Cs2ZrCl6 (space group P-3m1) by HSE12+SOC → calculated smallest direct gap 5.511 eV, G_VRH 4.33 GPa, E_VRH 11.28 GPa, c11 23.47 GPa, c12 7.63 GPa, c13 3.65 GPa; vs lab value: Cs2ZrCl6 (Fm-3m): optical gap = 4.77 eV (nanostructure, UV-visible absorption onset)
C4F12P2 (space group P-1), at 0.5 GPa by HSE06+D3(BJ) → calculated smallest direct gap 5.315 eV
monoclinic calcium tin oxide (space group C2/m) by GW (G0W0@r²SCAN) → calculated smallest direct gap 4.377 eV
zinc orthosilicate-III (space group Pnma), -1% equibiaxial strain in (010) by DD-PBE0 → calculated smallest direct gap 6.295 eV; vs lab value: unstrained Zn2SiO4 (willemite, R-3): band gap = 5.4 eV
monoclinic AuGaSe2O8 (space group C2/m) by HSE12s → calculated smallest direct gap 3.414 eV
27R-carborundum, -1.6% equibiaxial strain in (0001) by HSEsol → calculated smallest direct gap 4.156 eV; vs lab value: unstrained SiC (cubic, F-43m): smallest direct gap = 6.0 eV (300 K)
Ba4Zn2Sb3P (space group Cm) by PBEsol0 → calculated smallest direct gap 1.669 eV
rhombohedral MgAgCl3 (space group R-3), +4.5% equibiaxial strain in (0001) by r²SCAN0 → calculated smallest direct gap 5.724 eV
trigonal Al6As5Sb (space group P3m1), cell parameters taken from Ga6As5Sb by r2SCAN meta-GGA → calculated smallest direct gap 1.119 eV
orthorhombic HfPb2GeO8 (space group Cmm2) by HSEsol → calculated smallest direct gap 1.691 eV
AlSiP (space group R3m) by optB88-vdW → calculated smallest direct gap 1.921 eV
MgPb5SSe5 (space group P2/m) by HSE06 hybrid DFT → calculated smallest direct gap 0.803 eV
rhombohedral ordered Cs0.5K0.5F (space group R-3m) by CAM-B3LYP → calculated smallest direct gap 10.82 eV
layered lithium niobite, -2% equibiaxial strain in (10-10) by HISS → calculated smallest direct gap 2.550 eV, total energy per atom referenced to zero strain 9.881 meV/atom, average of the two in-plane principal stresses (tension taken as positive) -8.749 GPa
trigonal SrGaPO (space group P3m1), cell parameters taken from BaGaPO by DFT (PBEsol) → calculated smallest direct gap 1.468 eV
orthorhombic AgHS (space group Aem2), -1.5% equibiaxial strain in (100) by LC-ωPBE → calculated smallest direct gap 8.474 eV